{"formula": "TiNbMo4", "sg": "F-43m", "xc": "r2SCAN meta-GGA", "remark": "without LO-TO splitting", "highest zone-center phonon frequency [cm⁻¹]": 363}
{"formula": "Li2SrI4", "sg": "C2/m", "xc": "GW (G0W0 from r²SCAN)", "theoretical smallest direct gap [eV]": 6.333}
{"formula": "Li2AgAsS4", "sg": "I-42m, No. 121", "xc": "DFT (PBEsol)", "theoretical smallest direct gap [eV]": 1.558}
{"formula": "wurtzite cadmium monoxide", "sg": "P63mc, No. 186", "case": "(10-10) biaxial strain, ε = +3%", "xc": "vdW-DF3-opt2", "remark": "without LO-TO splitting", "highest zone-center phonon frequency [cm⁻¹]": 431, "experiment": "unstrained CdO (rocksalt, Fm-3m): highest zone-centre phonon = 262 cm⁻¹ (infrared measurements)"}
{"formula": "MgBe3H4F4", "sg": "C2, No. 5", "xc": "r²SCAN+D3(BJ)-ATM", "remark": "doubtful: it includes the strain energy of another functional's geometry", "formation energy [eV per atom]": -1.76}
{"formula": "niobium(IV) selenide (NbSe2)", "sg": "P63/mmc, No. 194", "xc": "optB86b-vdW", "density of states within about 0.4 eV of the Fermi level [states/eV per atom]": 0.632}
{"formula": "gallium orthoniobate (GaNbO4)", "sg": "I-4, No. 82", "case": "uniaxial strain ε = +1% along [110]", "xc": "DFT-LDA", "theoretical band gap [eV]": 4.91}
{"formula": "CsSn2F5", "sg": "I4/mmm", "case": "on the lattice of CsPb2F5", "xc": "HSE06 hybrid DFT", "theoretical smallest direct gap [eV]": 3.939}
{"formula": "Zr2Ti3VO2", "sg": "Imm2", "xc": "DFT (PBEsol)", "formation energy [eV per atom]": -1.42}
{"formula": "strontium indium oxide (SrIn2O4)", "sg": "Pnma, No. 62", "xc": "MACE-MPA-0 (machine-learned potential)", "volume [Å³ per atom]": 13.8, "experiment": "volume = 13.10 Å³/atom (diffraction)"}
{"formula": "palladium monosilicide (PdSi)", "sg": "P4/nmm, No. 129", "xc": "r²SCAN+SOC", "density of states within about 0.2 eV of the Fermi level [states/eV per atom]": 0.229}
{"formula": "WPtCu", "sg": "P4/nmm, No. 129", "case": "(110) biaxial strain, ε = -1%", "xc": "DFT (PBEsol)", "density of states within about 0.2 eV of the Fermi level [states/eV per atom]": 0.441, "energy relative to the unstrained cell [meV/atom]": 2.631, "mean in-plane stress, positive in tension [GPa]": -2.892}
{"formula": "Se2S", "sg": "C2", "case": "+2.4% biaxial strain in the (010) plane", "xc": "HSE06+D3(BJ)", "theoretical smallest direct gap [eV]": 2.044}
{"formula": "HfCrPt4", "sg": "Pmmm, No. 47", "xc": "DFT (PBEsol)", "remark": "not the ground state", "net magnetic moment [μB per atom]": 0.31}
{"formula": "ScGa2", "sg": "Cmcm, No. 63", "xc": "r2SCAN meta-GGA", "remark": "without LO-TO splitting", "highest zone-center phonon frequency [cm⁻¹]": 275}
{"formula": "Ti2Ir2RhPt3", "sg": "Fmmm, No. 69", "xc": "DFT (PBEsol)", "formation energy [eV per atom]": -0.81}
{"formula": "Pb3HgTe4", "sg": "P4/mmm", "xc": "PET-MAD-S 1.6 (machine-learned potential)", "bulk modulus [GPa]": 39}
{"formula": "A15 wolfram", "case": "uniaxial strain ε = -0.5% along [110]", "xc": "HSE06 hybrid DFT", "remark": "without LO-TO splitting", "highest zone-center phonon frequency [cm⁻¹]": 250}
{"formula": "FrK2TaO4", "sg": "I-42m", "xc": "r2SCAN meta-GGA", "remark": "without LO-TO splitting", "highest zone-center phonon frequency [cm⁻¹]": 832}
{"formula": "molybdenum diphosphide (MoP2)", "sg": "C2/m, No. 12", "case": "under an applied pressure of 12 GPa", "xc": "HSE06 hybrid DFT", "volume [Å³ per atom]": 13.5}
{"formula": "NiSn2", "sg": "Fm-3m", "xc": "rSCAN", "density of states within about 0.2 eV of the Fermi level [states/eV per atom]": 0.375, "mean Fermi velocity [10⁵ m/s]": 8.715}
{"formula": "BaCu2BP", "sg": "I4mm, No. 107", "xc": "r2SCAN meta-GGA", "density of states within about 0.2 eV of the Fermi level [states/eV per atom]": 0.426, "Drude plasma energy (mean over directions) [eV]": 4.174, "Drude plasma energy (in the basal plane) [eV]": 4.799, "Drude plasma energy (along c) [eV]": 2.492, "resistivity times mean free path, ρλ (mean over directions) [10⁻¹⁶ Ω m²]": 15.71, "resistivity times mean free path, ρλ (in the basal plane) [10⁻¹⁶ Ω m²]": 12.16}
{"formula": "NiPd3Ag", "sg": "C2/c", "xc": "SevenNet-l3i5 (machine-learned potential)", "shear modulus (Hill average) [GPa]": 47.53, "Young's modulus (Hill average) [GPa]": 129.9, "highest zone-centre vibration of the computed cell [cm⁻¹]": 210.4, "energy of mixing from Pd4Ag and Ni4Ag in the Immm structure [meV/atom]": 46.37, "Poisson's ratio (Hill average)": 0.367, "longitudinal speed of sound in a polycrystal [km/s]": 4.590}
{"formula": "Ta2AlC MAX phase", "sg": "P63/mmc", "xc": "PET-OMat-S (machine-learned potential)", "formation energy [eV per atom]": -0.56}
{"formula": "Au4AgSn3", "sg": "Pmm2, No. 25", "case": "uniaxial strain ε = +2% along [001]", "xc": "PET-OMat-S (machine-learned potential)", "energy relative to the unstrained cell [meV/atom]": 0.634, "uniaxial stress, positive in tension [GPa]": 0.414}
{"formula": "scandium sesquitelluride (Sc2Te3)", "sg": "R-3c, No. 167", "xc": "DFT (PBEsol)", "shear modulus (Hill average) [GPa]": 24.60, "Young's modulus (Hill average) [GPa]": 63.75, "elastic constant C11 [GPa]": 76.52, "elastic constant C12 [GPa]": 33.00, "elastic constant C13 [GPa]": 41.25, "elastic constant C33 [GPa]": 87.36}
{"formula": "LuIn", "sg": "P4/mmm, No. 123", "xc": "PET-MAD-S 1.6 (machine-learned potential)", "highest zone-centre vibration of the computed cell [cm⁻¹]": 142.9}
{"formula": "Ta2W4Nb", "sg": "R-3m, No. 166", "xc": "DFT-LDA", "remark": "doubtful: it includes the strain energy of another functional's geometry", "formation energy [eV per atom]": -0.07}
{"formula": "La2PdZnAs2O2", "sg": "P-4m2, No. 115", "case": "uniaxial strain ε = +0.8% along [100]", "xc": "DFT (PBEsol)", "volume [Å³ per atom]": 18.1}
{"formula": "ZnZr2N", "sg": "R3m, No. 160", "xc": "DFT (PBEsol)", "volume [Å³ per atom]": 15.9}
{"formula": "Si4SeS5O2", "sg": "P1, No. 1", "xc": "HSE06 hybrid DFT", "theoretical band gap [eV]": 4.17}
{"formula": "Cd2Al2Se5", "sg": "P-3m1, No. 164", "xc": "rVV10", "bulk modulus [GPa]": 40}